crystal; symmetry; case; theory; average phonon thermal conductivity at room temperature from Boltzmann transport with an ML potential [W/(m·K)]; maximum directional lattice thermal conductivity κ_lat at room temperature (BTE with MLIP force constants) [W/(m·K)]; min. principal κ_L (300 K, BTE, MLIP) [W/(m·K)]; MLIP-based Boltzmann-transport lattice thermal conductivity anisotropy (highest/lowest direction) at room temperature; orientation-averaged phonon thermal conductivity at room temperature excluding phonon-isotope scattering (BTE with MLIP force constants) [W/(m·K)]; phonon ⟨Γ/ω⟩ at room temperature (MLIP, BTE) [%]; experiment
La2Mo3O12; C2/c; temperature: 300; Boltzmann equation in PET-MAD, on a structure that the potential relaxed and DFT didn't; 1.37; 1.60; 1.21; 1.32; 1.38; 3.36; -
tetragonal ordered Hg₀.₅Cd₀.₅S; P4̄m2; temperature: 300, grain: 50; Boltzmann equation in PET-OMAD, on a structure that the potential relaxed and DFT didn't; 1.75; 1.95; 1.35; 1.44; 1.77; 3.74; -
InGa4As5; I-4; temperature: 300; Boltzmann equation in PET-MAD, on a structure that the potential relaxed and DFT didn't; 19.25; 19.35; 19.06; 1.02; 19.41; 0.61; -
cubic aluminium nitride; F4̄3m; temperature: 300, grain: 20; Boltzmann equation in PET-MAD, on a structure that the potential relaxed and DFT didn't; 289.11; 289.11; 289.11; 1.00; 289.47; 0.18; AlN (P63mc): thermal conductivity 285 W/(m K) (295 K)